Simulation summary

BaTlSe6I [P-6m2] by PBEsol (remark: doubtful) -> N(E) within ~0.2 eV of EF 0.270 states/eV per atom
SnSe2 [P-4m2] by rev-vdW-DF2 -> cell volume per atom 30.3 Å³/atom; vs measured: SnSe2 (P-3m1): volume = 25.64 Å³/atom (diffraction)
low-cristobalite GaPO4 by PBEsol -> θD from elastic constants 364.4 K
Zr3V3N4 [R32] by optB88-vdW -> N(E) within ~0.2 eV of EF 0.617 states/eV per atom
MgHfZn2 [Fm-3m] by HSE06 -> ΔHf -0.11 eV/atom
Ba2Bi2O2Te3 [C2/m], in the Ba2Bi2O2Se3 lattice by PBEsol -> lowest Γ-point phonon frequency excluding acoustic modes (imaginary reported as negative) 57.89 1/cm
NaSrAs [F-43m] by CAM-B3LYP -> computed band gap 4.51 eV
MoIr4Al3 [P4/mmm] by vdW-DF-cx -> N(E) within ~0.2 eV of EF 0.708 states/eV per atom